Calculated properties

r2SCAN+rVV10 gives BiCuP2Te6 (R-3) a K$_0$ of 26 GPa.
r2SCAN with independent particles and r2SCANh's gap, at long wavelengths gives Ag2ZnGeTe4 (I-4) (gap: own, wavelength: 589, thickness: 500) a long-wavelength refractive index (IPA) of 3.173 and a long-wavelength birefringence in the independent-particle approximation of 0.024.
TASK predicts that BaBS3 (P21/c) has an excess of the minimum direct energy gap over E$_g$ (DFT, TASK functional) of 0.06 eV.
DFT (r2SCAN) gives Fe6Ga2Al (C2/m) a largest atomic magnetic moment of 2.73 Bohr magnetons, a spontaneous magnetization of 1.58 T, a magnitude of the spin polarization at the Fermi level of 10 % and an energy by which FM order is favored over the best competing order of 75 meV per magnetic atom.
DFT (r2SCAN) predicts that a (111)-oriented intermetallic Mn$_3$Ru surface (No. 225) has a surface energy γ of 2.03 J/m2.
AMSET (on r2SCAN's bands) gives thortveitite (Sc2Si2O7) (C2/m) a photodiode electron mobility μ$_n$ of 10.7 cm²/(V s) and a hole mobility in the photodiode of 3.8 cm²/(V s).
strained cells' stresses (r2SCAN+rVV10) gives Zn3Al2Te6 (R3) an input longitudinal modulus for the AMSET calculation of 68 GPa.
HSEsol predicts that Te2SeO7 (Pmn21) has a calculated min. direct gap of 4.62 eV, a ρ of 4.82 g/cm3 and an E$_{compound}$ − E$_{competing}$ phases of 15 meV per atom. Measurements on Te2SeO7 (Pmn21) find a density of 4.85 g/cm³ (X-ray diffraction).
r2SCAN+U predicts that Cu3Zn(P2O7)2 (P1) has a mean atomic volume of 11.2 A^3/atom.
r2SCAN+U gives calcium holmium vanadium oxide (CaHoV$_2$O$_6$) (No. 7) (remark: without LO-TO splitting) a highest Γ-point phonon frequency of 661 1/cm.
DFT (PBEsol) predicts that Ruddlesden–Popper Sr$_3$Ti$_2$O$_7$ (No. 139) has a mean atomic volume of 12.7 A^3/atom. In experiments on Sr3Ti2O7 (I4/mmm), the volume is 12.92 Å³/atom (diffraction).
DFT (r2SCAN) predicts that intermetallic LiCu$_2$Ga$_4$ (No. 123) has a total magnetic moment per atom of 0.00 μB/atom.
DFT (r2SCAN) predicts that barium aluminum oxide (BaAl$_4$O$_7$) (No. 62) has a modulus of rigidity of 35 GPa and a Young's modulus (Y) of 81 GPa.
DFT (r2SCAN) predicts that copper zirconium telluride (Cu$_3$Zr$_3$Te$_8$) (No. 166) has a ρ of 6.27 g/cm3, an E$_{compound}$ − E$_{competing}$ phases of 102 meV per atom, a cohesive energy of 3.99 eV per atom and a N(E$_F$) of 0.35 per eV per atom.
r2SCAN+rVV10 predicts that a (001) slab of magnesium mercury cadmium selenide (MgHg$_2$CdSe$_4$) (No. 121) has a surface energy γ of 0.28 J/m2.
Boltzmann equation in r2SCAN+U predicts that ZnMnTi2O6 (R3, no. 146) has a proportion of κ$_{lat}$ due to intermode phonon tunnelling at 300 K (Boltzmann transport, r²SCAN+U) of 9.11 % and an average frequency-normalised phonon broadening at 300 K at the r2SCAN+U level of 3.0 %.
the Boltzmann equation for a metal (on r2SCAN's electron-phonon coupling, with PBEsol's spin-orbit correction) predicts that indium hafnium nitride (InHf$_4$N$_3$) (No. 187) (spin-orbit: if heavy) has an intrinsic (phonon-limited) resistivity ρ at 300 K of 40.79 micro-ohm cm, an electrical resistivity due to phonon scattering at 300 K in the direction of highest conductivity (r²SCAN plus any spin-orbit coupling correction) of 33.65 micro-ohm cm, a resistivity anisotropy ρ$_{max}$/ρ$_{min}$ (r2SCAN, with any spin-orbit correction) of 2.11, an electron MFP at 300 K (r²SCAN, incl. SOC correction if any) of 15.1 nm, a Drude relaxation time at 300 K (r2SCAN, with any spin-orbit correction) of 29.9 fs and a line resistivity at 8 nm linewidth and 300 K (square cross-section, r2SCAN with any spin-orbit coupling correction) of 81.1 micro-ohm cm.
r2SCAN, for the best-conducting or the mean polarisation predicts that holmium sulfide (Ho$_5$S$_7$) (No. 12) has a first plasmon energy E$_p$ (best-conducting or mean polarisation) of 1.27 eV.
DFT (r2SCAN) predicts that scheelite-type AgTcO4 (I41/a) (remark: without LO-TO splitting) has a highest Γ-point phonon frequency of 895 1/cm.
r2SCAN+rVV10 predicts that a (10$\bar{1}$0)-oriented intermetallic Y$_2$In surface (No. 194) has a surface energy γ of 1.29 J/m2.
r2SCAN+rVV10 predicts that BaCuSiTe3 (Pc) has a lattice thermal conductivity along the most conductive direction at 300 K (BTE, r2SCAN) of 0.50 W/m-K.
r2SCAN+U predicts that titanium tin oxide (TiSnO$_4$) (No. 113) has a total magnetic moment per atom of 0.00 μB/atom.
DFT (r2SCAN) predicts that palladium silicide (Pd$_6$Si) (No. 63) has a median-to-maximum ratio of the plasma frequencies along the three principal axes of 0.87, a planar-surface α$_s$ of 37 %, a T$_{vis}$ (daylight, 10 nm thick film) of 24 %, a plasmonic figure of merit −ε′/ε″ at 633 nm of 0.37, an optical reflectivity at a wavelength of 633 nm of 63 % and a reflectance difference between polarizations at 633 nm of 3 points.
DFT (r2SCAN) predicts that Zn$_2$TeSe (No. 160) has a lattice thermal conductivity along the most conductive direction at 300 K (BTE, r2SCAN) of 11.39 W/m-K and a r2SCAN isotope effect P = (κ$_{pure}$ − κ$_{nat}$)/κ$_{nat}$ on the lattice thermal conductivity at 300 K of 4.5 %.
HSEsol predicts that Sr2MgSb2 (Cmc21) has a formation energy per atom of -1.08 eV per atom.
hybrid DFT (HSE06) gives Sc2ZrO5 (Pnma) a calculated min. direct gap of 4.93 eV, a calculated band gap with SOC of 4.93 eV, a ρ of 4.45 g/cm3 and an E$_{compound}$ − E$_{competing}$ phases of 147 meV per atom.
r2SCAN+rVV10 predicts that a (100)-oriented Sc$_5$Si$_2$Sb$_2$ surface (No. 64) has a work function Φ of 4.49 eV.
DFT (r2SCAN) gives SrTi(PO$_4$)$_2$ (No. 15) a lattice thermal conductivity along the most conductive direction at 300 K (BTE, r2SCAN) of 3.42 W/m-K.
r2SCAN, with independent particles predicts that intermetallic Ca$_2$Pd$_2$Bi (No. 127) has a k$_{film}$(248 nm) of 1.73 and a film refractive index at 248 nm of 1.38.
DFT (r2SCAN) predicts that CsGeB$_3$O$_7$ (No. 33) has a modulus of rigidity of 20 GPa and a Young's modulus (Y) of 50 GPa.
strained cells' levels (r2SCAN, without spin-orbit coupling) gives zinc indium sulfide (Zn$_5$In$_2$S$_8$) (No. 119) a deformation potential constant for holes of 1.3 eV.
DFT (r2SCAN) predicts that the (0001) surface of Y5Co19P12 (P-62m) has a surface energy γ of 1.94 J/m2.